First-principles data

Task: estimate the BEEF-vdW result for PbFCl-type strontium fluorochloride.
Answer: formation energy -3.44 eV atom⁻¹

Task: estimate the vdW-DF-cx result for the cobalt iron silicide Co2FeSi (#225).
Answer: formation energy -0.37 eV atom⁻¹
Experiment gives it a formation enthalpy of -154 kJ/mol (powder, 298 K, high-temperature direct synthesis calorimetry).

Q: What does rev-vdW-DF2 give for atokite (SnPd3)?
A: The formation energy is -0.51 eV atom⁻¹.

Q: What does r²SCAN give for titanium aluminum carbide 312 MAX phase?
A: The formation energy is -0.88 eV atom⁻¹.

Q: What does BEEF-vdW give for beta-PbO2 (P42/mnm)?
A: The formation energy is -0.80 eV atom⁻¹.
In the lab, it shows a formation enthalpy of -66.3 kcal/mol (298 K).

Task: estimate the r²SCAN result for Ir3Ge7-type molybdenum antimonide.
Answer: formation energy 0.01 eV atom⁻¹

Task: estimate the HSE06+D3 result for B2 CoTi (#221).
Answer: formation energy -0.48 eV atom⁻¹
In experiments on CoTi (Pm-3m), the formation enthalpy is -82.6 kJ/mol (298 K, direct synthesis calorimetry).

Task: estimate the PET-OMATPES (a learned potential that was trained on r2SCAN), at its own relaxed structure and not DFT's result for rock-salt PbSe (Fm-3m).
Answer: formation energy -0.68 eV atom⁻¹
When PbSe (Fm-3m) is measured, the formation enthalpy is -102.9 kJ/mol (298 K).

Task: estimate the HSE06+D3 result for iridium diselenide (#62).
Answer: formation energy -0.51 eV atom⁻¹

Q: What does PBE+D3 give for AlBr3 (P21/c)?
A: The formation energy is -1.05 eV atom⁻¹.
As measured, AlBr3 (P21/c) has a formation enthalpy of -123.4 kcal/mol (298 K).

Task: estimate the HSE06 result for AgPdI3O9 (#2) (remark: it relaxed far from the starting structure).
Answer: formation energy -0.24 eV atom⁻¹

Task: estimate the r²SCAN result for intermetallic PdPb2 (#140).
Answer: formation energy -0.21 eV atom⁻¹

Q: What does revPBE+D3 give for rock-salt sodium iodide?
A: The formation energy is -1.34 eV atom⁻¹.
Experiment gives it a formation enthalpy of -288 kJ/mol (298 K).

Task: estimate the SCAN result for the thallium silver telluride TlAgTe2 (#119).
Answer: formation energy -0.02 eV atom⁻¹
Measurements on TlAgTe2 (I-4m2) find a formation enthalpy of -62.1 kJ/mol (298 K, EMF).

Q: What does revPBE+D3 give for Cu12Sb4S13 (#217)?
A: The formation energy is -0.20 eV atom⁻¹.
Experiment gives it a formation enthalpy of -929.8 kJ/mol (powder, 298 K, EMF with a Cu+ solid electrolyte).

Q: What does PBE give for zinc-blende InSb (F-43m)?
A: The formation energy is -0.12 eV atom⁻¹.
Experiment gives InSb (F-43m) a formation enthalpy of -30.5 kJ/mol.

Q: What does revTPSS give for thallium lead iodide (#63)?
A: The formation energy is -0.63 eV atom⁻¹.

Task: estimate the MACE-MPA-0 (a learned potential that was trained on PBE), at its own relaxed structure and not DFT's result for pyrite-type manganese ditelluride.
Answer: formation energy -0.15 eV atom⁻¹
In the lab, MnTe2 (Pa-3) shows a formation enthalpy of -125.6 kJ/mol.

Task: estimate the PBE result for C15 Ru2La (#227).
Answer: formation energy -0.09 eV atom⁻¹

Task: estimate the BLYP result for T′-neodymium cuprate (#139).
Answer: formation energy -2.66 eV atom⁻¹

Q: What does r2SCAN+D3 give for CaCu5-type LaNi5 (P6/mmm)?
A: The formation energy is -0.23 eV atom⁻¹.
In the lab, LaNi5 (P6/mmm) shows a formation enthalpy of -157.8 kJ/mol, or -0.2726 eV/atom (298 K, direct reaction calorimetry).

Q: What does r2SCAN, corrected for spin-orbit coupling give for B19 PtMo?
A: The formation energy is -0.34 eV atom⁻¹.

Q: What does MS2 give for terbium tetraboride (#127)?
A: The formation energy is -0.61 eV atom⁻¹.

Task: estimate the rVV10 result for the erbium bismuth tungsten oxide ErBiW2O9 (#62).
Answer: formation energy -2.52 eV atom⁻¹

Task: estimate the r2SCAN, corrected for spin-orbit coupling result for vacancy-ordered double perovskite Rb2TeBr6 (Fm-3m).
Answer: formation energy -1.18 eV atom⁻¹

Q: What does rev-vdW-DF2 give for zinc-blende boron phosphide?
A: The formation energy is -0.45 eV atom⁻¹.
In experiments on BP (F-43m), the formation enthalpy is -29 kcal/mol (cubic, 295 K, from violet phosphorus).

Q: What does PET-OMATPES (a learned potential that was trained on r2SCAN), at its own relaxed structure and not DFT's give for rhombohedral bismuth selenide (#166)?
A: The formation energy is -0.44 eV atom⁻¹.
When it is measured, the formation enthalpy is -33.9 kcal/mol (298 K, vapour pressure).

Task: estimate the PBE0 result for EuRu4Sb12 (Im-3).
Answer: formation energy -0.47 eV atom⁻¹

Q: What does vdW-DF3-opt2 give for Heusler AlTiCo2?
A: The formation energy is -0.64 eV atom⁻¹.
In the lab, AlTiCo2 (Fm-3m) shows a formation enthalpy of -0.57 eV/atom (powder, 298 K, high-temperature direct synthesis calorimetry).

Task: estimate the revPBE result for intermetallic ScCu2 (#139).
Answer: formation energy -0.26 eV atom⁻¹

Task: estimate the vdW-DF3-opt2 result for bismuth telluroiodide (#156).
Answer: formation energy -0.35 eV atom⁻¹
Experimentally, BiTeI (P3m1) has a formation enthalpy of -82.58 kJ/mol (298 K, EMF data of Aliev and Babanly 2008).

Q: What does r2SCAN+U give for CuBa2TeO6 (#12)?
A: The formation energy is -2.10 eV atom⁻¹.